{"formula": "Mg₂SeTe", "sg": "P3m1", "case": "at a pressure of 3 GPa", "xc": "SCAN", "volume [Å³ per atom]": 27.9}
{"formula": "Nb4W", "sg": "I4/m", "xc": "hybrid DFT (HSE06)", "density of states within about 0.2 eV of the Fermi level [states/eV per atom]": 0.949}
{"formula": "Cu₂La₂Mg₂Si₃Ge", "sg": "C2", "xc": "PET-MAD-S 1.6 (machine-learned potential)", "volume [Å³ per atom]": 19.3}
{"formula": "GaIn₂La₃", "sg": "P3̄m1", "case": "ε_[112̄0] = +1.5%, uniaxial", "xc": "DFT (LDA)", "density of states within about 0.2 eV of the Fermi level [states/eV per atom]": 0.679}
{"formula": "MoW₄Nb", "sg": "C2/m", "case": "at a pressure of 4 GPa", "xc": "DFT (r2SCAN)", "lowest optical phonon at the zone centre (negative if imaginary) [cm⁻¹]": 152.2}
{"formula": "Zr3Ru3Ir3Al2In", "sg": "Imm2", "xc": "optB86b-vdW", "density of states within about 0.4 eV of the Fermi level [states/eV per atom]": 0.176}
{"formula": "Cl", "sg": "Cmce", "case": "at a pressure of 8 GPa", "xc": "HSE06+D3", "theoretical smallest direct gap [eV]": 4.165}
{"formula": "HfCs₂Cl₄Br₂", "sg": "I4/mmm", "xc": "DFT-PBEsol", "shear modulus (Hill average) [GPa]": 6.01, "Young's modulus (Hill average) [GPa]": 15.23, "Poisson's ratio (Hill average)": 0.266, "longitudinal speed of sound in a polycrystal [km/s]": 2.105, "transverse speed of sound in a polycrystal [km/s]": 1.188}
{"formula": "NbAuAl2", "sg": "P4/mmm", "xc": "PET-OMat-S (machine-learned potential)", "shear modulus (Hill average) [GPa]": 65.57, "Young's modulus (Hill average) [GPa]": 169.9, "elastic constant C11 [GPa]": 208.6, "elastic constant C12 [GPa]": 123.0, "elastic constant C13 [GPa]": 96.62, "elastic constant C33 [GPa]": 202.2}
{"formula": "BiLaO₄", "sg": "C2/c", "xc": "DD-r²SCANH", "theoretical smallest direct gap [eV]": 3.013}
{"formula": "RhNb₃", "sg": "Fm3̄m", "experiment": "RhNb3 (Pm-3n): volume = 16.73 Å³/atom (diffraction)", "xc": "DFT (LDA)", "volume [Å³ per atom]": 16.0}
{"formula": "BiIn₂Au₂Sb", "sg": "R3m", "xc": "DFT-PBEsol", "density of states within about 0.2 eV of the Fermi level [states/eV per atom]": 0.397, "shear modulus (Hill average) [GPa]": 12.56, "Young's modulus (Hill average) [GPa]": 35.66, "elastic constant C11 [GPa]": 91.65, "elastic constant C12 [GPa]": 65.58, "elastic constant C13 [GPa]": 64.25}
{"formula": "Hf₂SiN₄", "sg": "P3̄m1", "case": "fixed Hf₂CN₄ cell", "xc": "DFT (r2SCAN)", "mean distance to the nearest neighbour [Å]": 1.847, "mean distance from the Si site to its 2 nearest neighbours [Å]": 1.564}
{"formula": "NiPdIn4", "sg": "P4/mmm", "xc": "DFT-PBEsol", "density of states within about 0.2 eV of the Fermi level [states/eV per atom]": 0.444}
{"formula": "Ba2TiTaO6", "sg": "P4/mmm", "xc": "DFT (LDA)", "remark": "doubtful: it includes the strain energy of another functional's geometry", "formation energy [eV per atom]": -3.44}
{"formula": "AuPdZr₂", "sg": "Fm3̄m", "xc": "DFT-PBEsol", "formation energy [eV per atom]": -0.54}
{"formula": "InZnSr₄", "sg": "P4/mmm", "case": "ε_[001] = -2.4%, uniaxial", "xc": "r²SCAN+SOC", "volume [Å³ per atom]": 38.6}
{"formula": "AuAlS2", "sg": "I-42d", "xc": "DFT (LDA)", "mean electron effective mass [electron masses]": 0.16}
{"formula": "Nb3C2", "sg": "C2/m", "xc": "DFT-PBEsol", "resistivity at 300 K [μΩ cm]": 31.9}
{"formula": "Ti2PdAl3", "sg": "R-3m", "case": "on the lattice of Zr2PdAl3", "xc": "DFT (r2SCAN)", "lowest optical phonon at the zone centre (negative if imaginary) [cm⁻¹]": 105.7}
{"formula": "Nb₄N₅", "sg": "I4/m", "case": "(001) in-plane biaxial strain of -1.6%", "xc": "DFT (r2SCAN)", "density of states within about 0.2 eV of the Fermi level [states/eV per atom]": 0.183, "energy relative to the unstrained cell [meV/atom]": 11.55, "mean in-plane stress, positive in tension [GPa]": -10.80}
{"formula": "B₂Al₃P₂As₃", "sg": "R3m", "xc": "DFT (LDA)", "volume [Å³ per atom]": 17.9}
{"formula": "Ti₄ZrC₅", "sg": "I4/m", "case": "fixed TaTi₄C₅ cell", "xc": "DFT (r2SCAN)", "resistivity at 300 K [μΩ cm]": 13.8}
{"formula": "In₂CoAgAu₂", "sg": "P4̄m2", "xc": "r²SCAN+rVV10", "remark": "not the ground state", "density of states within about 0.2 eV of the Fermi level [states/eV per atom]": 0.392, "spin polarisation near the Fermi level [%]": -11.56, "largest spin moment on one atom [μB]": 2.071}